First-principles data

C36 Laves phase NbCo2 / GGA-PBEsol / volume: 12 Å³ per atom; vs experimental value: NbCo2 (Fd-3m): volume = 12.95 Å³/atom (diffraction)
GeSn4 [R-3m], ε_[010] = +2.4%, uniaxial / SevenNet-l3i5 (machine-learned potential) / volume: 34 Å³ per atom
MgCo2O3 [P3m1], under 16 GPa pressure / CHGNet 0.3.0 (machine-learned potential) (remark: doubtful: it relaxed to a cell whose proportions differ from the given one's by over 8%) / volume: 11 Å³ per atom
SnSiC2 [P-4m2] / GGA-PBE / volume: 13 Å³ per atom
RuPtNi2Si4 [Pm] / SevenNet-l3i5 (machine-learned potential) / volume: 13 Å³ per atom
fresnoite (Ba2TiSi2O8), ε_biax = +3% in the (001) plane / GGA-PBE / volume: 16 Å³ per atom; vs experimental value: unstrained Ba2TiSi2O8 (P4bm): volume = 14.55 Å³/atom (diffraction)
Pb2BiNbO6 [P4/mmm] / GGA-PBE / volume: 16 Å³ per atom
cerussite (PbCO3) / MACE-MPA-0 (machine-learned potential) / volume: 14 Å³ per atom; vs experimental value: volume = 13.50 Å³/atom (diffraction)
In2TeSe [R3m] / PBEsol+D3(BJ) / volume: 30 Å³ per atom
V5NbC3N3 [P3m1] / GGA-PBE / volume: 9 Å³ per atom
InGaAl2P4 [R3m] / SevenNet-l3i5 (machine-learned potential) / volume: 22 Å³ per atom
Ti3SiO8 [C2/m] / GGA-PBEsol / volume: 10 Å³ per atom
CdHg2Zn2S5 [Imm2], ε_biax = -0.75% in the (010) plane / r²SCAN / volume: 23 Å³ per atom
GeSi4C5 [Cm], ε_[010] = -1.5%, uniaxial / PET-OMAD-S (machine-learned potential) / volume: 11 Å³ per atom
SnSi4C5 [P3m1], +1.5% biaxial strain in the (0001) plane / MACE-MPA-0 (machine-learned potential) / volume: 12 Å³ per atom
Mo2Co [Fm-3m] / SCAN / volume: 15 Å³ per atom